Simulation summary

V2O5 (P-1), at 12 GPa
functional: HSE06
remark: doubtful: the cell isn't fully relaxed
theoretical band gap E_g: 2.93 eV
measured: V2O5 (orthorhombic layered (Pmmn)) at ambient pressure: optical gap = 2.3 eV (single crystal, 300 K, transmission EELS)

La4In4SeS (C2/m, No. 12)
functional: r2SCAN
wavenumber of the lowest-lying optical phonon at the Brillouin zone centre (negative if imaginary): 55.92 cm^-1

As3P (P-1, No. 2)
functional: HSE06+D3(BJ)
theoretical minimum direct band gap: 0.349 eV

Mg4SnSiO8 (F-43m, No. 216)
functional: r2SCAN
electron effective mass m*: 0.36 m₀

Mo-Co compound MoCo3 (I4/mmm, No. 139)
functional: LDA+SOC
net magnetic moment μ: 0.32 μB/atom

Ga4AlSbAs4 (R3m, No. 160)
functional: HSE06
ΔH_f: -0.42 eV per atom

tetragonal molybdenum digermanide, -0.8% [001] uniaxial strain
functional: SevenNet-0 (machine-learned potential)
total energy per atom referenced to zero strain: 0.589 meV/atom
axial stress under uniaxial loading (tensile positive): -1.537 GPa

Cd2MnI6 (cadmium manganese iodide) (P-31m, No. 162)
functional: LDA
maximum site-projected spin moment: 4.689 μB

Ti2VSi3 (titanium vanadium silicide) (Amm2, No. 38), ε_biax = +1.6% in the (100) plane
functional: r2SCAN
D(E) averaged from about 0.2 eV below to about 0.2 eV above E_F: 0.598 states/eV per atom
total energy per atom referenced to zero strain: 4.159 meV/atom
average in-plane stress (tensile positive): 2.842 GPa

NbOsP (F-43m)
functional: PBEsol
volume: 16.6 A^3/atom

Au2HgGeS2Te2 (C2)
functional: HSE06
theoretical minimum direct band gap: 1.940 eV
direction-averaged hole mass m_h (harmonic mean): 0.507 m₀

Ca-Mg compound Ca5Mg (P-6m2, No. 187)
functional: HSE06
theoretical band gap E_g: 0.00 eV

BaSrAgBi (F-43m), at 2 GPa
functional: PBEsol+D3
volume: 31.2 A^3/atom

sodium ozonide (P2_1, No. 4), -0.5% [001] uniaxial strain
functional: r²SCAN+rVV10
D(E) averaged from about 0.2 eV below to about 0.2 eV above E_F: 1.122 states/eV per atom
total energy per atom referenced to zero strain: 0.051 meV/atom
axial stress under uniaxial loading (tensile positive): -0.141 GPa

hexagonal cadmium sulfide, +2% [0001] uniaxial strain
functional: r2SCAN
remark: without LO-TO splitting
top zone-centre optical mode: 292 cm^-1
measured: CdS (F-43m): highest zone-centre phonon = 246 cm⁻¹ (film, 4.1 nm, 100 K, in situ resonant Raman)

germanium disulfide (I-42d, No. 122)
functional: HISS
volume: 24.0 A^3/atom
measured: volume = 22.88 Å³/atom (diffraction)

hexagonal zinc telluride (P6_3mc, No. 186), ε_biax = +2% in the (11-20) plane
functional: MACE-MPA-0 (machine-learned potential)
remark: without LO-TO splitting
top zone-centre optical mode: 161 cm^-1
measured: unstrained ZnTe (zinc blende, F-43m): highest zone-centre phonon = 177 cm⁻¹ (single crystal, 300 K, off-resonance Raman)

W3Se2Te4 (P-6m2, No. 187), -1.6% [0001] uniaxial strain
functional: rVV10
total energy per atom referenced to zero strain: 1.108 meV/atom
axial stress under uniaxial loading (tensile positive): -0.907 GPa

Nb2WAlC2 (niobium tungsten aluminum carbide) (P6_3mc, No. 186)
functional: N12
ΔH_f: -0.48 eV per atom

Ca3Zn2P4 (calcium zinc phosphide) (C2/m, No. 12)
functional: PBEsol
wavenumber of the lowest-lying optical phonon at the Brillouin zone centre (negative if imaginary): 102.8 cm^-1

Sc6Sn2O (scandium tin oxide) (P-3m1, No. 164)
functional: BLYP
D(E) averaged from about 0.2 eV below to about 0.2 eV above E_F: 1.353 states/eV per atom

Fr6O2IBr (P-6m2, No. 187)
functional: HSE06
ΔH_f: -1.27 eV per atom

CaCd2ZnSe4 (R3m), at 2 GPa
functional: rev-vdW-DF2
theoretical minimum direct band gap: 0.739 eV

Sn2AsTe (R-3m, No. 166)
functional: SCAN+rVV10
D(E) averaged from about 0.2 eV below to about 0.2 eV above E_F: 0.546 states/eV per atom

NbRuAs (niobium ruthenium arsenide) (F-43m, No. 216)
functional: PET-OMat-S+D3(BJ) (machine-learned potential)
wavenumber of the lowest-lying optical phonon at the Brillouin zone centre (negative if imaginary): 201.3 cm^-1

SnHg2ZnS4 (tin mercury zinc sulfide) (I-42m, No. 121)
functional: PBEsol0+SOC
theoretical band gap E_g: 1.72 eV

Al2Ge2O7 (C2/m, No. 12)
functional: HSE06
theoretical minimum direct band gap: 5.833 eV

Y-Ni-Cu compound Y3Ni2Cu (P4/mmm, No. 123)
functional: PBEsol
c33: 147.0 GPa
c44: 35.04 GPa
Poisson's ratio (Voigt–Reuss–Hill average): 0.313
polycrystalline longitudinal elastic wave velocity v_l: 4.609 km/s
polycrystalline shear wave velocity: 2.405 km/s
θ_D from the mean sound velocity: 300.0 K

Li3PO4 (P-43m)
functional: HSE06
theoretical minimum direct band gap: 7.354 eV
measured: Li3PO4 (Pnma): optical gap = 8.16 eV (single crystal, 293 K, optical absorption edge at K = 100 cm-1)

YAgSe2 (yttrium silver selenide) (P-42_1m, No. 113)
functional: PBEsol
remark: without LO-TO splitting
top zone-centre optical mode: 199 cm^-1

ZnCo2In (P4/mmm)
functional: PBEsol
calculated density: 9.553 g/cm3
average nearest-neighbor distance ⟨d_NN⟩: 2.563 angstrom
lattice parameter along the a axis: 4.146 angstrom
unit-cell edge length c: 3.013 angstrom
average of the 12 shortest interatomic distances from the Co site: 2.686 angstrom

Ta3Ti2CN4 (P-6m2, No. 187)
functional: PET-OMat-S (machine-learned potential)
remark: without LO-TO splitting
top zone-centre optical mode: 629 cm^-1